First-principles data

- MnCoPtNi (space group Pmmm), +3% biaxial strain in the (001) plane: PBE density of states N(E) averaged over approximately EF ± 0.2 eV 1.247 states/eV per atom, average electron speed at the Fermi level 2.603 10⁵ m/s, degree of spin polarisation around EF -2.23 %, max. atomic spin moment ms 3.140 Bohr magnetons
- theta-tantalum(III) nitride (space group P6̄m2, no. 187): WC V/N 11 Å³ per atom; vs experiment: volume = 10.78 Å³/atom (diffraction)
- MgCd4ZnTe6 (space group Cm): PET-MAD-S 1.6+D3(BJ) (machine-learned potential) (remark: without LO-TO splitting) maximum zone-center phonon frequency (no LO-TO splitting) 266 1/cm
- YAl7N8 (space group P4/mmm), at 1.5 GPa: PBEsol ΔV/V0 -0.651 %
- CSi2N4 (space group P21/m): LDA calculated energy band gap 2.0 eV
- In₂SeS (space group P6̄m2, no. 187): PET-OMAD-S+D3(BJ) (machine-learned potential) V/N 26 Å³ per atom
- GeSi₁₁ (space group C222, no. 21): LDA calculated energy band gap 0.0 eV
- VSnPtSe₆ (space group P3m1, no. 156), +0.5% [112̄0] uniaxial strain: rev-vdW-DF2 V/N 23 Å³ per atom
- half-Heusler ThPtSn: r2SCAN softest optical mode frequency at q = 0 (negative if unstable) 108.2 1/cm
- NiCu₂Al (space group R3m, no. 160): PBEsol calculated energy band gap 0.0 eV
- ThPt₂Si₂ (space group P4/nmm, no. 129), (001) in-plane biaxial strain of -2%: r2SCAN (remark: without LO-TO splitting) maximum zone-center phonon frequency (no LO-TO splitting) 379 1/cm
- rock-salt InN (space group Fm-3m): r2SCAN bulk modulus B0 189 GPa; vs experiment: bulk modulus = 170 GPa (rocksalt)